DFT results

compound	symmetry	case	experimental value	theory	volume [Å³/atom]
cubic strontium tin oxide	Pm3̄m	at p = 8 GPa	SrSnO3 (Pnma) at ambient pressure: volume 13.07 Å³/atom (diffraction)	rigid-ion Morse (force field)	12.9